DFT results

Calculations on NO2Tl (P3121, No. 152) with HSE yield an E_form of -0.35 eV atom⁻¹. As measured, NO2Tl (cubic, Pm-3m) has a formation enthalpy of -142 kJ/mol, or -0.368 eV/atom (298 K).
Calculations on a germanium dopant on an indium site in InLaZn (P63mc, No. 186) (1 out of 8) with GGA-PBEsol yield a near-Fermi-level density of states (DOS, window half-width ≈ 0.4 eV) of 0.443 states/eV per atom.
Calculations on the (10-10) surface of Nb2Co3Al (P63/mmc) (8.4 Å film) with GGA-PBEsol yield a work function Φ of 4.35 eV.
With HSE03, we obtain for AlCuSTe (Cc, No. 9) a calculated bandgap of 2.30 eV.
With r²SCAN, we obtain for Al substituting for Mo (site 2 of 2) in beta′-MoO3 (P21/c) (1 in 8) a lattice parameter a of 7.440 Å, a cell parameter along the b axis of 7.548 Å, a lattice constant c of 10.65 Å, an average of the 6 shortest interatomic distances from the doping site of 1.874 Å and a lattice volume change on a per-atom basis of 0.055 %.
Calculations on ordered K0.5Rb0.5AgO2 (Amm2, No. 38) with WC (remark: doubtful: it includes the strain energy of another functional's geometry) yield an E_form of -0.71 eV atom⁻¹.
Calculations on the neutral scandium vacancy (site 1 of 4) in InN8Sc4Y3 (Cm, No. 8) (vs. pure elements, 32 atoms/cell) with r²SCAN+D3(BJ) yield a defect formation energy of 10.22 eV.
With B3LYP, we obtain for In substituting for Ti in ramsdellite TiO2 (Pnma) (1 in 8) a calculated largest spacing between adjacent energy levels near the Fermi level of 2.393 eV, a calculated ε(lowest unoccupied) − ε(highest occupied) of 1.754 eV, a total spin moment per cell of 1 μ_B and a maximum site-projected spin moment of 0.725 μ_B. Experiment gives undoped TiO2 (anatase, I41/amd) a band gap of 3.3 eV (powder, UV-vis diffuse reflectance).
With GGA-PBEsol, we obtain for the Rh3Ru(0001) surface (P63/mmc, No. 194) (6.5 Å thick layer) a calculated bandgap of 0.00 eV.
With N12-SX, we obtain for the (100) surface of Mg2C3 (C2/m) (9.3 Å film) a calculated bandgap of 1.70 eV.
Calculations on neutral interstitial hydrogen in Ge3Ir4La2Zn (P-4m2, No. 115) (cell size N_atoms = 30) with r²SCAN+SOC yield a near-Fermi-level density of states (DOS, window half-width ≈ 0.4 eV) of 0.485 states/eV per atom.
With HSE, we obtain for Cs4RbCuO2Se (P4/mmm) a calculated largest spacing between adjacent energy levels near the Fermi level of 2.038 eV and a calculated ε(lowest unoccupied) − ε(highest occupied) of 2.038 eV.
Calculations on tetragonal LaO4V with SCAN yield a calculated largest spacing between adjacent energy levels near the Fermi level of 3.404 eV and a calculated ε(lowest unoccupied) − ε(highest occupied) of 3.404 eV. Experiment gives LaO4V (monoclinic monazite, P21/c) a band gap of 3.5 eV (powder).
With HSE, we obtain for a neutral Se-on-Ag antisite in CsAgAu2Se2 (C2/m) (36-atom cell) a calculated largest spacing between adjacent energy levels near the Fermi level of 1.940 eV, a total spin moment per cell of 1 μ_B and a maximum site-projected spin moment of 0.458 μ_B.
Calculations on a 2D form of 1T-CrTe2 (3-layer stack) with GGA-PBEsol yield a net spin moment of 0.81 μB per atom.
With r²SCAN, we obtain for the ordered Mg0.2Cd0.8S(100) surface (I-4m2, No. 119) (4.1 Å thick layer) an EA of 3.63 eV.